First-principles data

With LDA, we obtain for LaPtCu4 (P-6m2) (remark: doubtful: it includes the strain energy of another functional's geometry) a ΔHf of -0.32 eV/atom.
As measured, RhAl (Pm-3m) has a formation enthalpy of -212.7 kJ/mol, or -1.102 eV/atom (powder, direct synthesis calorimetry). With RPA@r²SCAN, we obtain for B2 rhodium aluminide (Pm-3m) a ΔHf of -1.10 eV/atom.
Calculations on GaHfInZr (P4mm) with r2SCAN yield a ΔHf of -0.44 eV/atom.
With vdW-DF-cx, we obtain for CsAlSeS (Ama2) (remark: doubtful: it includes the strain energy of another functional's geometry) a ΔHf of -1.30 eV/atom.
With HSE06, we obtain for RuTiW2 (Immm) a ΔHf of -0.24 eV/atom.
Calculations on TiAlC2 (P4/mmm) with PBEsol yield a ΔHf of -0.10 eV/atom.
With PBEsol, we obtain for NaPt2S3 (R-3m) a ΔHf of -0.65 eV/atom.
Calculations on Ta3WMo2 (P4/mmm) with WC yield a ΔHf of -0.16 eV/atom.
Calculations on AlGaSb5Y3 (R3m) with MS0 (remark: doubtful: it includes the strain energy of another functional's geometry) yield a ΔHf of -0.39 eV/atom.
Calculations on AgBHg2Se4 (I-4) with AM05 yield a ΔHf of -0.13 eV/atom.
Calculations on K3LaS6Tb2 (C2/m) with MACE-MPA-0 (machine-learned potential) yield a ΔHf of -1.91 eV/atom.
With r2SCAN, we obtain for CdHgTe4Zn2 (R3m) a ΔHf of -0.45 eV/atom.
With r2SCAN, we obtain for Br6HfNa2 (C2/m) a ΔHf of -1.81 eV/atom.
With HSE06, we obtain for NiZnGe (Imma) a ΔHf of -0.12 eV/atom.
With r2SCAN, we obtain for PbSeSn4Te4 (I4mm) a ΔHf of -0.32 eV/atom.
Calculations on 2H-AlAuO2 (P63/mmc) with r2SCAN yield a ΔHf of -2.08 eV/atom.
Calculations on AlHfIrRu (F-43m) with RPA@r²SCAN yield a ΔHf of -1.00 eV/atom.
With HSE06, we obtain for AlInPSb (Pmm2) a ΔHf of -0.34 eV/atom.
With r2SCAN, we obtain for Mg2O3Ta (P-3m1) a ΔHf of -2.48 eV/atom.
With r²SCAN+rVV10, we obtain for GeO12Si2SnSr4 (P1) a ΔHf of -2.84 eV/atom.
Calculations on ScCuIn (P63/mmc) with PBEsol yield a ΔHf of -0.36 eV/atom.
Calculations on N2TaTi (Pmma) with r2SCAN yield a ΔHf of -1.33 eV/atom.
Calculations on Mg6O8Ti (Fm-3m) with MS0 yield a ΔHf of -2.99 eV/atom.
Calculations on Al4AsSb3 (Pm-3m) with OFR2 yield a ΔHf of -0.01 eV/atom.
Calculations on Al2CdN8P2Zn3 (P1) with r²SCAN+SOC yield a ΔHf of -0.74 eV/atom.
With vdW-DF3-opt2, we obtain for H2La2SSe (P-3m1) a ΔHf of -1.69 eV/atom.
With r2SCAN, we obtain for AgSc2Zr2 (I4/mmm) a ΔHf of -0.10 eV/atom.
Calculations on HfAg5 (P-62m) with r2SCAN yield a ΔHf of 0.05 eV/atom.
Calculations on ScTaP2 (R-3m) with r²SCAN+SOC yield a ΔHf of -1.17 eV/atom.
Calculations on AgGaSrZn (R3m) with TM (remark: doubtful: it includes the strain energy of another functional's geometry) yield a ΔHf of -0.21 eV/atom.
Calculations on CuInS3Sr (Cmcm) with r2SCAN yield a ΔHf of -1.18 eV/atom.
With OFR2, we obtain for InGa3Al2Sb6 (P3m1) a ΔHf of -0.17 eV/atom.